First-principles data

Compound  Space group  Case  experiment  Functional  Remark  Result
WSSe  Pmma  -  -  DFT (r2SCAN)  doubtful  electron band mass 0.49 m_e
hafnium diboride  P-3m1, No. 164  Al_B, 1/36 substitution  -  DFT (r2SCAN)  -  electronic density of states near the Fermi level (within about 0.4 eV) 0.092 states/eV per atom
AuCrSe4  P2/m, No. 10  V_Au^0, 24-atom host supercell  -  hybrid DFT (HSE06)  doubtful  net spin magnetization integrated over the cell 0.000 Bohr magnetons; max. atomic spin moment ms 3.174 Bohr magnetons
CaZrO3  R3c  -  CaZrO3 (Pnma): bulk modulus 154 GPa  DFT (PBEsol)  -  bulk modulus K 154 GPa
disilicon carbide(1 1 0)  I4_1/amd, No. 141  6.9 Å thick  -  hybrid DFT (HSE06)  -  WF 5.11 eV
Cd2RbCsP2  P-3m1, No. 164  Ge_P, 1/8 substitution  -  DFT (r2SCAN)  -  ΔE_sub 1.56 eV
Hg3STe2(1 0 0)  Cmc2_1, No. 36  13.4 Å thick  -  hybrid DFT (HSE06)  doubtful: it includes the strain energy of another functional's geometry  E_surf 0.08 J/m^2
Ni4Ti4GeSi3  Pm, No. 6  -  -  WC  doubtful: the average over energy may be far from the value at the Fermi level itself, and can even change the other way  electronic density of states near the Fermi level (within about 0.4 eV) 0.534 states/eV per atom
PdNb2S4  P-1, No. 2  -  -  DFT (LDA)  -  electronic density of states near the Fermi level (within about 0.4 eV) 0.534 states/eV per atom
In3Y10Te3  P-62m, No. 189  -  -  DFT (LDA)  -  electronic density of states near the Fermi level (within about 0.4 eV) 0.832 states/eV per atom
GaCuSeTe  I2_12_12_1, No. 24  -  GaCuSeTe (I-42d): band gap 1.4 eV (film, optical transmittance and reflectance)  GW (G₀W₀@r2SCAN)  -  theoretical energy gap 0.86 eV
Au5Ag4Al  P4/mmm  (110) surface, 8.3 Å film  -  DFT (LDA)  doubtful  electronic density of states near the Fermi level (within about 0.2 eV) 0.255 states/eV per atom
Zn6Cu2Mn(1 0 0)  C2/m, No. 12  10.5 Å thick  -  hybrid DFT (HSE06)  not the ground state  net magnetization 0.47 μB/atom
La2Cr2CSi2  I4/mmm  -  -  PBEsol+DMFT  -  maximum PM-phase persistent d-shell moment 0.539 Bohr magnetons; largest instantaneous d-shell magnetic moment 1.969 Bohr magnetons; quasiparticle mass renormalization 1.342
Co8N(1 1 1)  Fm-3m, No. 225  12.3 Å thick  -  DFT (r2SCAN)  -  electronic density of states near the Fermi level (within about 0.2 eV) 0.791 states/eV per atom; spin polarization near the Fermi level -69.11 %; max. atomic spin moment ms 2.089 Bohr magnetons
Zr2AuC  Cmcm  (100) surface, 8.1 Å film  -  AM05  -  electronic density of states near the Fermi level (within about 0.2 eV) 0.658 states/eV per atom